* (0001) surface of β-Si3N4 with NH2 and NH coverages of 6.0 and 6.0 nm⁻², surface N atom (bonded to 2 H and Si, and to Ti of the adsorbate; donating an H bond to N; 0.1 Å above the adsorbate-free surface's top heavy atom) beside intact adsorbed Ti(OiPr)4, θ = 0.67 nm⁻²: r2SCAN+rVV10 length of the N–H bond 1.02 angstrom, length of the N–Si bond 1.77 angstrom, N–Ti bond length to the adsorbate 2.39 angstrom, H···N hydrogen-bond length (as donor) 2.17 angstrom
* decomposition of surface-bound MoOCl4 to surface-bound MoOCl3 and Cl on Mo(110) with 10.7 coadsorbed O atoms per nm², slab area 1.12 × 10⁻¹⁴ cm² per cell: RPBE//rev-vdW-DF2 (remark: the layer has a lower arrangement that the search missed; the barrier may be far too high, as the path may not begin at the reactant's lowest pose; the layer rearranges into a higher form than its reference, and a lower one may exist; a lower path, on which other bonds change too, may exist) apparent activation energy relative to the gas-phase reactant -0.05 eV
* a free-standing (100) film of 2 cation layers cut from cubic (fluorite, Fm-3m) CeO2, bare: one-shot HSE06 on r2SCAN+rVV10 orbitals and geometries (remark: not checked against measurements; it may have no barrier to the lower form; one-shot gaps come out too wide in this compound; only metastable; the k-mesh can miss a band edge) higher-vacuum-level-side electron affinity 2.62 eV, electron affinity (E_vac − EC), lower-E_vac surface 2.58 eV, theoretical electronic band gap (counting any surface states) 4.4 eV
* c-In2O3, N at an interstitial site (N_{i}), charge 0, spin 1/2, about C1 symmetry, nucleus: N with 1 O at 1.34 Å and 3 In at 2.13 to 2.40 Å, part of the defect and with the most spin: r2SCAN on HSE06 geometries CQ(¹⁴N) -5.63 MHz, ∫(ρ↑ − ρ↓) dV over the atom's Voronoi cell 0.541 electrons
* AuCu3-type YSn3: DFT-PBEsol a 4.6454 angstrom [experiment: a = 4.667 Å (experimental value quoted from Kawashima et al.)]
* diamond cubic Si, substitutional Cl (Cl_{Si}), most stable geometry for each charge state: hybrid DFT (HSE06) E_f(strained) − E_f(unstrained) for q = +2 at EF = E_VBM, hydrostatic ΔV/V0 = -1.5% 101 meV, E_f(strained) − E_f(unstrained) for q = +2 at EF = E_VBM, hydrostatic ΔV/V0 = +1.5% -104 meV, formation enthalpy change of the defect in charge state +2 with uniaxial loading along [110] to -1% strain, preferred orientation, Fermi energy at the valence-band edge 152 meV, formation enthalpy change of the defect in charge state +2 with uniaxial loading along [110] to +1% strain, preferred orientation, Fermi energy at the valence-band edge 25 meV
* gaseous Mo(CO)2(PMe3), name: dicarbonyl(trimethylphosphine)molybdenum: ωB97M-V without VV10//ωB97X-D3(BJ) μ_tot 6.17 D
* amorphous Al2O3 with 7.2 OH per 100 Å² of surface, bis(cyclopentadienyl)cobalt adsorbed, 10 Pa gas pressure, 1.11 nm² cell: transition-state theory on HSE06-D3(BJ)//r2SCAN+rVV10 (remark: not checked against measurements; one patch of a glass that a learned potential made; the slab has a lower form) log10 θ_mol,eq (fractional, non-reactive) at 250 °C -4.8
* interstitial fluorine in amorphous InGaZnO4, q = -1, fluoride, d(F–In) = 2.12 Å, 2.12 Å: DFT (r2SCAN) (remark: a learned potential made the glass) highest defect-mode frequency in the harmonic, fixed-host approximation 457 1/cm, Bader charge q_Bader of that F -0.80 e
* reaction Zr(N(CH3)2)* → Zr(CH3NCH2)* + H* on Si-terminated ZrSi2(021) (axes c < a < b): harmonic transition-state theory on r2SCAN+rVV10//rev-vdW-DF2 (remark: the same calculation in rev-vdW-DF2 missed its lab check on barriers; the barrier may be too low, as DFT didn't follow the whole path) log₁₀ of the forward rate constant kf (s⁻¹) at 200 °C 3.1, log₁₀ of the forward rate constant kf (s⁻¹) at 300 °C 4.7, log₁₀ of the forward rate constant kf (s⁻¹) at 400 °C 5.8, log10(k_rev/s⁻¹) at 300 °C, per site at unit coverages 6.5
* Li3Tl (Fm-3m, no. 225), geometry optimized at the r²SCAN level: HSE06 + Boltzmann transport with a constant mean free path (remark: not checked against measurements) Δρ⊥/ρ0 (orbital, averaged over three axes, Bλ = 100 T·nm) 0.46 %, Δρ⊥/ρ0 (orbital, averaged over three axes, Bλ = 1000 T·nm) 18 %, longitudinal orbital magnetoresistance Δρ/ρ at Bℓ = 100 T nm, averaged over three axes 0.30 %, longitudinal orbital magnetoresistance Δρ/ρ at Bℓ = 1000 T nm, averaged over three axes 9.8 %
* antipolar o-Hf0.5Zr0.5O2 (Pbca) with 3.12% of cation sites occupied by Gd and 3.12% by Ta, relaxed lattice parameters and positions (zero stress), one Hf15Zr15GdTaO64 SQS, no configurational averaging: DFT (r2SCAN) (remark: not checked against measurements) min(apc, bpc, cpc) 5.033 angstrom, intermediate-length cell edge in the pseudocubic setting 5.088 angstrom, longest edge of the pseudocubic cell 5.254 angstrom
* gas-phase reaction between MoO2Cl2 and HCHO yielding the addition product Mo(HCOO)(OH)Cl2: ωB97X-D3(BJ) hydrogen–carbon distance across the broken bond in the product 3.48 angstrom, Mayer bond order of the broken H-C bond in the product 0.00, new H–O bond length in the product 0.97 angstrom, H–O Mayer bond order in the product (new bond) 0.94, new C–O bond length in the product 1.29 angstrom, C–O Mayer bond order in the product (new bond) 1.26
* bare (110) face of RuAl, surface Ru atom (bonded to 6 Al and 4 Ru, and to O of the adsorbate; 0.1 Å above the adsorbate-free surface's top heavy atom) beside intact adsorbed SiMe3(OH), θ = 1.00 nm⁻²: r2SCAN on r2SCAN+rVV10 geometries atoms-in-molecules (AIM) charge on Ru in the ground state -1.53 e, Bader charge on Ru in the core-hole state, including the charge of the hole -1.38 e
* SiOCH model surface of methylated a-SiO2 (2.8 Si-CH3/nm², 1.4 OH/nm²), reaction Ru(tmm)(CO)3 → Ru(tmm)(CO)2* + CO (Ru(tmm)(CO)3 = tricarbonyl(trimethylenemethane)ruthenium) at a full inhibitor layer of (dimethylamino)dimethyl(octyl)silane (bound by SiMe2(nOct)(NMe2) + H* → SiC10H23* + C2H7N; 0.7 per nm²), 1.45 nm² of surface per supercell: rev-vdW-DF2//r2SCAN+rVV10 (remark: not checked against measurements; one patch of a glass that a learned potential made; the slab may have a lower form) saddle-point energy relative to the isolated reactants 1.54 eV, reaction barrier from the adsorbed state 2.03 eV, transition-state destabilization by the inhibitor (positive if raised), inhibited minus uninhibited surface at their respective best sites 0.33 eV, reaction energy with the products still adsorbed, referenced to the separated reactants 1.23 eV, reaction energy from the separated reactants to the separated products 1.43 eV
* Ru (P63/mmc, no. 194), substitutional W (W_{Ru}): r2SCAN + defect scattering theory average residual resistivity per at.% over crystal directions, dilute limit 1.61 μΩ cm per at.%, specific residual resistivity along the a axis (dilute limit) 1.73 μΩ cm per at.%, specific residual resistivity along the c axis (dilute limit) 1.39 μΩ cm per at.%